Calculated properties

[r2SCAN+rVV10] CdTe0.257Se0.743 [F-43m], random alloy: volume per atom = 29.9 Å³/atom
[r2SCAN+rVV10] SnS0.5Te0.5 [Pnma], random alloy: volume per atom = 28.8 Å³/atom
[r2SCAN meta-GGA] Mn5Si1.5Ge1.5 [P6_3/mcm], random alloy: volume per atom = 13.3 Å³/atom
[r2SCAN+rVV10] EuIn2P2 [P6_3/mmc]: volume per atom = 25.2 Å³/atom [measured: volume = 25.40 Å³/atom (90 K, diffraction)]
[r2SCAN+U] columbite-type NiV2O6: volume per atom = 9.8 Å³/atom [measured: NiV2O6 (P-1): volume = 10.88 Å³/atom (diffraction)]
[r2SCAN meta-GGA] Sr0.5Ba0.5Cu2Ga [R-3m], random alloy: volume per atom = 21.6 Å³/atom
[r2SCAN+rVV10] Tl2CuCl2F2 [Cmce]: volume per atom = 21.1 Å³/atom
[r2SCAN+rVV10] WS1.727Te0.273 [R3m], random alloy: volume per atom = 19.6 Å³/atom